First-principles data

With DFT-PBEsol, we obtain for KAgWCl<sub>6</sub> (F-43m, cubic) a formation energy of -0.89 eV atom⁻¹.

With MACE-MPA-0 (machine-learned potential), we obtain for B2 TiRu (biaxial ε<sub>∥</sub> = +3.6%, (111) plane) an average volume per atom of 15.1 Å3/atom. Experimentally, unstrained TiRu (Pm-3m) has a volume of 14.47 Å³/atom (diffraction).

With DFT-PBEsol, we obtain for HfZr<sub>2</sub>Ti<sub>2</sub>N<sub>5</sub> (R-3m, rhombohedral) an average volume per atom of 10.7 Å3/atom.

With DFT-PBE, we obtain for Ti<sub>3</sub>Cr<sub>7</sub>Si<sub>6</sub> (P-62m, hexagonal) a unit-cell edge length a of 7.108 Å and a lattice parameter c of 4.740 Å.